DFT results

C₁₈H₁₂AuS₁₂ (P1̄); DFT-LDA; atomic volume 11.6 A^3/atom; vs lab value: volume 13.08 Å³/atom (300 K, diffraction)
Br (Cmce), 1 GPa; SevenNet-0+D3(BJ) (machine-learned potential) (remark: doubtful: it relaxed to a cell whose proportions differ from the given one's by over 8%); atomic volume 29.3 A^3/atom; vs lab value: Br (Cmce) at ambient pressure: volume 32.57 Å³/atom (123 K, diffraction)
Li₂NiFe (P4mm); DFT (PBEsol); atomic volume 12.8 A^3/atom
ScCaSb₂ (I4/mmm); r2SCAN meta-GGA; atomic volume 28.5 A^3/atom
SbAlPAs (R3m); vdW-DF-C09; atomic volume 23.9 A^3/atom
Co₂IrNb (Amm2), uniaxial strain ε = +1% along [010]; DFT (PBEsol); atomic volume 12.8 A^3/atom
CI₃F (Pnma), 6 GPa; PET-MAD-S 1.6+D3(BJ) (machine-learned potential); atomic volume 24.3 A^3/atom
Cd₆S₅Te (R3), uniaxial strain ε = +1% along [11̄00]; DFT (PBEsol); atomic volume 26.2 A^3/atom
Cd4MnPd5 (P4/mmm), spins alternating (100) planes; HSE06 hybrid DFT; atomic volume 16.8 A^3/atom
InSbO₄ (Cmcm); PET-OMat-S (machine-learned potential); atomic volume 15.2 A^3/atom
Cd₈Te₃Se₅ (Cm); rVV10; atomic volume 30.3 A^3/atom
CuCsSe (P6₃/mmc); DFT-LDA; atomic volume 26.3 A^3/atom
La4GeZrO10 (Amm2); r2SCAN meta-GGA; atomic volume 16.9 A^3/atom
Si (C2/m), under biaxial strain of +3.6% in the (010) plane; HSE06 hybrid DFT; atomic volume 22.1 A^3/atom; vs lab value: unstrained Si (Fd-3m): volume 20.02 Å³/atom (diffraction)
CdPb₄Te₅ (C2/m), 1.5 GPa; DFT (PBEsol); atomic volume 31.1 A^3/atom
UPS (I4/mmm); MACE-MPA-0 (machine-learned potential); atomic volume 18.4 A^3/atom; vs lab value: UPS (P4/nmm): volume 19.34 Å³/atom (diffraction)
SrLa3Mg4 (P4/mmm); DFT (PBEsol); atomic volume 31.0 A^3/atom
Pt₂Co₉Fe (P3m1), under biaxial strain of +1% in the (112̄0) plane; EAM (force field); atomic volume 11.8 A^3/atom
La2RhPdB2N2 (C2); r2SCAN meta-GGA; atomic volume 14.2 A^3/atom
Ti3Co2Au3 (P-62m); r2SCAN meta-GGA; atomic volume 14.9 A^3/atom
Ti6CrAl5 (P2/m); DFT (PBEsol); atomic volume 15.4 A^3/atom
perovskite InBiO₃ (Pna2₁), uniaxial strain ε = +1.6% along [010]; PET-OMAD-S (machine-learned potential); atomic volume 14.0 A^3/atom; vs lab value: unstrained InBiO3 (Pna21): volume 13.99 Å³/atom (diffraction)
MoWNbSe₆ (Cm), 3 GPa; r²SCAN+D3(BJ); atomic volume 19.7 A^3/atom
Nb4PbGaC2 (P-6m2); DFT-LDA; atomic volume 15.0 A^3/atom